- AuO32Sr16Zr7 [No. 2]: r2SCAN0 formation energy from the elements -3.21 eV atom⁻¹
- Ba4O12Sc3Tc [No. 229]: r2SCAN formation energy from the elements -3.09 eV atom⁻¹
- monoclinic gallium sesquioxide, nonmagnetic calculation: r2SCAN formation energy from the elements -2.09 eV atom⁻¹ [experiment: Ga2O3 (monoclinic beta, C2/m): formation enthalpy -1090 kJ/mol]
- Zr2W7Cu3 [P4/mmm]: r2SCAN formation energy from the elements 0.01 eV atom⁻¹
- LaNiO3 [No. 148]: HSE06 formation energy from the elements -2.37 eV atom⁻¹
- N4Sc4Zr [No. 166]: r2SCAN formation energy from the elements -1.90 eV atom⁻¹
- Ga2O8Ti3 [No. 164]: r2SCAN formation energy from the elements -2.69 eV atom⁻¹
- F16SeW3 [No. 2]: r2SCAN+rVV10 formation energy from the elements -2.73 eV atom⁻¹
- Rh2SSe7Ti3 [No. 8]: r2SCAN formation energy from the elements -1.05 eV atom⁻¹
- Al3Ba2CsLa4O22Ta2Ti2 [No. 63]: r2SCAN formation energy from the elements -3.43 eV atom⁻¹
- CsMgO4SnTl [No. 161]: r2SCAN formation energy from the elements -1.80 eV atom⁻¹
- Nb2O8RbTa [No. 15]: r2SCAN+rVV10 formation energy from the elements -2.90 eV atom⁻¹